DFT results

scandium gold zinc silicide Sc2AuZnSi2 (space group #187), lattice parameters set to La2AuZnSi2 values; SevenNet-0 (machine-learned potential) (remark: without LO-TO splitting); highest-frequency Γ mode without LO–TO splitting 309 cm-1
B4 In1 N5 (space group #44); PET-OMAD-S (machine-learned potential) (remark: without LO-TO splitting); highest-frequency Γ mode without LO–TO splitting 1110 cm-1
wurtzite SiGe, [11-20]–[0001] shear strain: +3.6%; PET-OMat-S (machine-learned potential) (remark: without LO-TO splitting); highest-frequency Γ mode without LO–TO splitting 398 cm-1 [observed: Si0.5Ge0.5 (diamond-type random alloy, Fd-3m): highest zone-centre phonon 490 cm⁻¹ (film, 300 K, Raman scattering)]
orthorhombic Bi2SiO5 (space group #36), -3% uniaxial strain parallel to [100]; r²SCAN (remark: without LO-TO splitting); highest-frequency Γ mode without LO–TO splitting 1029 cm-1
sodium potassium telluride NaKTe (space group #216); PBEsol (remark: without LO-TO splitting); highest-frequency Γ mode without LO–TO splitting 135 cm-1
cesium beryllium antimonide Cs4BeSb2 (space group #166); PBEsol (remark: without LO-TO splitting); highest-frequency Γ mode without LO–TO splitting 702 cm-1
At2 Cl2 Cs2 Pb1 (space group #139), at p = 3 GPa; BEEF-vdW (remark: without LO-TO splitting); highest-frequency Γ mode without LO–TO splitting 179 cm-1
chromium nitride Cr6N (space group #162); PBEsol (remark: without LO-TO splitting); highest-frequency Γ mode without LO–TO splitting 691 cm-1
platinum nickel germanide PtNiGe (space group #129); PBEsol (remark: without LO-TO splitting); highest-frequency Γ mode without LO–TO splitting 286 cm-1
cesium silver cadmium oxide CsAgCdO2 (space group #12); r²SCAN (remark: without LO-TO splitting); highest-frequency Γ mode without LO–TO splitting 521 cm-1
As2 Au1 In3 Te2 (space group #115); PBEsol (remark: without LO-TO splitting); highest-frequency Γ mode without LO–TO splitting 207 cm-1
C5 Mo2 Si2 Ti1 (space group #156); PBEsol (remark: without LO-TO splitting); highest-frequency Γ mode without LO–TO splitting 781 cm-1
α-FeSi2, +1% uniaxial strain parallel to [001]; rVV10 (remark: without LO-TO splitting); highest-frequency Γ mode without LO–TO splitting 513 cm-1
intermetallic LaCeIr2Ga6 (space group #38), -1% (001) biaxial strain; PBEsol (remark: without LO-TO splitting); highest-frequency Γ mode without LO–TO splitting 257 cm-1
copper vanadium oxide CuV2O6 (space group #2), +0.5% uniaxial strain parallel to [001]; MACE-MPA-0+D3(BJ) (machine-learned potential) (remark: without LO-TO splitting); highest-frequency Γ mode without LO–TO splitting 844 cm-1
TiPd7 (space group Fm-3m), +3% biaxial strain in the (001) plane; PET-OMat-S (machine-learned potential) (remark: without LO-TO splitting); highest-frequency Γ mode without LO–TO splitting 215 cm-1
BAlPSb (space group R3m); PET-MAD-S 1.6 (machine-learned potential) (remark: without LO-TO splitting); highest-frequency Γ mode without LO–TO splitting 660 cm-1
titanium tin selenide TiSn2Se6 (space group #12); r2SCAN+D3(BJ) (remark: without LO-TO splitting); highest-frequency Γ mode without LO–TO splitting 271 cm-1
Zr3Ti3Ge2Sb (space group P-62m); r²SCAN (remark: without LO-TO splitting); highest-frequency Γ mode without LO–TO splitting 297 cm-1
B1 F4 H3 O1 (space group #2), at p = 6 GPa; rVV10 (remark: without LO-TO splitting); highest-frequency Γ mode without LO–TO splitting 3169 cm-1
α-V2O5 (space group #59), [010]–[100] shear strain: +0.75%; r2SCAN+D3(BJ)-ATM (remark: without LO-TO splitting); highest-frequency Γ mode without LO–TO splitting 1048 cm-1 [observed: unstrained V2O5 (layered V2O5 (PDF 41-1426), Pmmn): highest zone-centre phonon 996 cm⁻¹ (powder, operando Raman spectroscopy)]
Cs2SrZn2Se3S (space group Cm); PBEsol (remark: without LO-TO splitting); highest-frequency Γ mode without LO–TO splitting 249 cm-1
Ge4PbC3 (space group P3m1); PBEsol (remark: without LO-TO splitting); highest-frequency Γ mode without LO–TO splitting 814 cm-1
wurtzite CdS (space group #186), -2.25% uniaxial strain parallel to [1-100]; r²SCAN (remark: without LO-TO splitting); highest-frequency Γ mode without LO–TO splitting 298 cm-1 [observed: CdS (F-43m): highest zone-centre phonon 246 cm⁻¹ (film, 4.1 nm, 100 K, in situ resonant Raman)]
intermetallic ScHfZr3 (space group #8), +2.4% (001) biaxial strain; PBEsol (remark: without LO-TO splitting); highest-frequency Γ mode without LO–TO splitting 188 cm-1
beryllium selenide BeSe (space group #164); HSE06+D3 (remark: without LO-TO splitting); highest-frequency Γ mode without LO–TO splitting 531 cm-1 [observed: BeSe (F-43m): highest zone-centre phonon 501 cm⁻¹ (film, Raman scattering)]
hafnium thallium nitride Hf2TlN (space group #194); PBEsol (remark: without LO-TO splitting); highest-frequency Γ mode without LO–TO splitting 542 cm-1
VInSbF6 (space group P3); PBEsol (remark: without LO-TO splitting); highest-frequency Γ mode without LO–TO splitting 417 cm-1
Y2In2GaN5 (space group R-3m); HSE06 (remark: without LO-TO splitting); highest-frequency Γ mode without LO–TO splitting 616 cm-1
molybdenum boride MoB (space group #141); MACE-MPA-0 (machine-learned potential) (remark: without LO-TO splitting); highest-frequency Γ mode without LO–TO splitting 640 cm-1
Ba1 Ca2 O2 S2 Sr1 (space group #156); r²SCAN (remark: without LO-TO splitting); highest-frequency Γ mode without LO–TO splitting 556 cm-1
scandium indium aluminum nitride Sc2InAlN4 (space group #156); HSE06 (remark: without LO-TO splitting); highest-frequency Γ mode without LO–TO splitting 763 cm-1